First-principles data

* PtNiCu2Al4 [Pmm2], +6.75% shear strain between [001] and [010]: BLYP D(E) averaged from about 0.2 eV below to about 0.2 eV above EF 0.259 states/eV per atom
* ordered NaTa0.5Nb0.5O3 [Amm2, #38]: SevenNet-0 (machine-learned potential) bulk elastic modulus 56 GPa
* LiNbO3 [P4mm, #99], +3.38% [001]/[110] shear strain: HSE06@PBE theoretical energy gap 3.83 eV; vs measured: unstrained LiNbO3 (R3c): band gap = 4.0 eV (approximate)
* FeO [Fm-3m, #225]: MACE-MPA-0 (machine-learned potential) (remark: without LO-TO splitting) highest Γ-point phonon frequency 231 1/cm; vs measured: highest zone-centre phonon = 320 cm⁻¹ (rock salt, inelastic neutron scattering)